[PW91] L12 Fe3Ga: near-Fermi-level density of states (DOS, window half-width ≈ 0.2 eV) = 0.542 states/eV per atom, average band velocity magnitude at EF = 2.672 10⁵ m/s, spin polarisation in the vicinity of the Fermi level = -1.71 %, maximum spin magnetic moment on a single atom = 2.305 Bohr magnetons; vs expt.: Fe3Ga (Fm-3m): ordered moment 1.7 μB (for Fe)
[LAK] Ta2W2CN3 (Cm, no. 8), lattice fixed to that of Ta2Nb2CN3: near-Fermi-level density of states (DOS, window half-width ≈ 0.2 eV) = 0.437 states/eV per atom
[MACE-MPA-0 (machine-learned potential)] VO (I4/mmm, no. 139), [110], [001] shear strain component = +1.8%: strain energy = 0.577 meV atom⁻¹, shear stress τ = 0.937 GPa
[MACE-MPA-0 (machine-learned potential)] vacancy-ordered double perovskite Cs2TeI6: cell volume per atom = 50 Å³ per atom
[MACE-MPA-0 (machine-learned potential)] Ni6GeSi2 (P-62m, no. 189): cell volume per atom = 11 Å³ per atom
[rVV10] WCrS4 (P-6m2): formation energy per atom = -0.8 eV per atom
[r2SCAN+rVV10] alpha-PbO: density = 9.325 g/cm^3, average nearest-neighbor distance = 2.322 Å, length of lattice vector a = 3.991 Å, c lattice constant = 4.990 Å, average distance from the Pb site to its 4 nearest neighbors = 2.322 Å; vs expt.: density 9.35 g/cm³ (red, tetragonal (litharge), 303 K, X-ray), a = 3.98, c = 5.023 Å (α-PbO litharge, tetragonal)
[DFT (r2SCAN)] B1 AlN, -1.5% (110) biaxial strain: density = 4.222 g/cm^3, average nearest-neighbor distance = 1.992 Å, distance from nitrogen to the closest atom in its first coordination shell = 1.992 Å, largest N–ligand distance in the first coordination shell = 2.012 Å, strain perpendicular to the (110) plane = 0.416 %; vs expt.: unstrained AlN (wurtzite, P63mc): density 3.3 g/cm³ (298 K)
[MACE-MPA-0+D3(BJ) (machine-learned potential)] ordered InSe0.625S0.375 (P3m1, no. 156): elastic stiffness coefficient c44 = 9.29 GPa
[DFT (PBE)] Ba3TaTi2O9 (P4/mmm, no. 123): cell volume per atom = 14 Å³ per atom
[PET-OMAD-S (machine-learned potential)] ordered CdS0.2Se0.4Te0.4 (R3m, no. 160): elastic stiffness coefficient c44 = 12.85 GPa, isotropic Poisson ratio (VRH) = 0.356, longitudinal wave velocity of the polycrystalline aggregate = 3.443 km/s, transverse elastic wave velocity in the polycrystal = 1.627 km/s, θD from elastic constants = 175.9 K
[PET-OMAD-S (machine-learned potential)] ordered TlCl0.5I0.5, nanosheet, in-plane εxx = εyy = +6% (remark: without LO-TO splitting): highest optical phonon frequency at Γ = 163 cm-1
[revPBE] tetragonal WSi2 (I4/mmm), -1% biaxial strain in the (100) plane: cell volume per atom = 14 Å³ per atom; vs expt.: unstrained WSi2 (I4/mmm): volume 13.48 Å³/atom (diffraction)
[DFT (r2SCAN)] TiSTe, sheet, +3% uniaxial strain along a shortest lattice vector (remark: doubtful): work function = 5.0 eV
[DFT (PBEsol)] marcasite-type FeSe2, under uniaxial strain of -1.2% in the [010] direction (remark: doubtful): strain energy = 2.404 meV atom⁻¹, uniaxial stress (+ tensile, − compressive) = -3.910 GPa
[LAK] GeGa2Te4 (I-4m2, no. 119): near-Fermi-level density of states (DOS, window half-width ≈ 0.2 eV) = 0.437 states/eV per atom
[hybrid DFT (HSE06)] NaCl-type YbSe (remark: 4f levels left out): computed minimum vertical band gap = 3.572 eV
[SevenNet-l3i5 (machine-learned potential)] ordered Mg1.5Cd0.5CuTe3 (Pm, no. 6): bulk elastic modulus = 31 GPa
[BLYP+D3(BJ)] ferroelectric NaNO2, under uniaxial strain of -0.8% in the [001] direction: softest optical mode frequency at q = 0 (negative if unstable) = 155.7 cm-1
[hybrid DFT (HSE06)] rutile FeF2 (P42/mnm), +1% biaxial strain in the (001) plane: computed minimum vertical band gap = 3.922 eV, maximum spin magnetic moment on a single atom = 3.726 Bohr magnetons; vs expt.: unstrained FeF2 (rutile, P42/mnm): ordered moment 3.93 μB (single crystal, for Fe, high-energy nonresonant magnetic x-ray diffraction)
[DFT (PBEsol)] CuO2 (P42/mnm, no. 136) (remark: doubtful: it includes the strain energy of another functional's geometry): relative energy vs. the Cmcm polymorph = -40.15 meV atom⁻¹
[WC] As2SeTe2 (C2/m, no. 12): computed energy gap = 0.0 eV; vs expt.: As2SeTe2 (amorphous): optical gap 0.89 eV (optical absorption edge)
[r2SCAN+rVV10] Cs5Sr2Bi3 (I4/mmm, no. 139) (remark: doubtful: the gap is so narrow that the bands may be inverted): electron band mass = 0.16 m_0
[SevenNet-l3i5 (machine-learned potential)] CrTaNbC3 (I4mm, no. 107): softest optical mode frequency at q = 0 (negative if unstable) = 88.62 cm-1